* Zr₂GeC MAX phase: HSE06 (remark: without LO-TO splitting) highest zone-center phonon 579 cm-1
* gamma-nickel(II) orthosilicate, under 5 GPa: HLE17 largest spin moment on one atom 1.594 μB [experimental value: Ni2SiO4 (Pnma) at ambient pressure: ordered moment 2.03 μB (for Ni, 2 K, neutron powder diffraction)]
* AuAg (space group P2₁/m, #11): optB88-vdW density of states within about 0.2 eV of the Fermi level 0.255 states/eV per atom, mean Fermi velocity 11.86 10⁵ m/s
* 3R-MoSe2 (space group R3m): LAK calculated band gap 1.13 eV [experimental value: MoSe2 (R3m): optical gap 1.54 eV (nanostructure, 1 layer, photoluminescence)]
* Fe₆Co (space group R3̄m, #166), under 1.5 GPa: LDA magnetic moment 2.14 μB/atom
* Co₂O₃ (cobaltic oxide) (space group Ia3̄, #206): MACE-MPA-0 (machine-learned potential) volume 9.9 Å³/atom
* VSn₂PtS₈ (space group P3̄m1, #164), ferromagnetic (101̄0) planes stacked antiferromagnetically: HSE06 largest spin moment on one atom 1.072 μB
* RuIrCo (space group P3m1, #156), under 12 GPa: PBEsol volume 12.3 Å³/atom
* Mo₃S₄Se₂ (space group Cm, #8), under 6 GPa: GFN1-xTB (tight binding) calculated smallest direct gap 1.453 eV
* Cu₂CoS₃ (space group Pmmn, #59): SCAN+rVV10 (remark: doubtful: it includes the strain energy of another functional's geometry) formation energy -0.26 eV/atom
* CdGeTeO₆ (space group P312, #149): r²SCAN formation energy -1.49 eV/atom
* TaV₆ (space group I4/mmm, #139): PBEsol elastic constant C33 282.3 GPa, elastic constant C44 25.36 GPa, Poisson's ratio (Hill average) 0.411, longitudinal speed of sound in a polycrystal 5.414 km/s, transverse speed of sound in a polycrystal 2.104 km/s, elastic Debye temperature 297.1 K
* TaW₃Se₆Te₂ (space group P6̄m2, #187): r2SCAN+D3(BJ) (remark: doubtful: it includes the strain energy of another functional's geometry) formation energy -0.52 eV/atom
* UCoGa₅ (space group P4/mmm, #123), uniaxially strained by +3% along [001]: PET-OMat-S (machine-learned potential) energy relative to the unstrained cell 6.232 meV/atom, uniaxial stress, positive in tension 3.725 GPa
* Ba2PtO2F2 (space group I4/mmm): LDA calculated band gap 0.00 eV
* PtTi₇ (space group Fm3̄m, #225): EAM (force field) longitudinal speed of sound in a polycrystal 4.897 km/s, transverse speed of sound in a polycrystal 2.264 km/s, elastic Debye temperature 293.1 K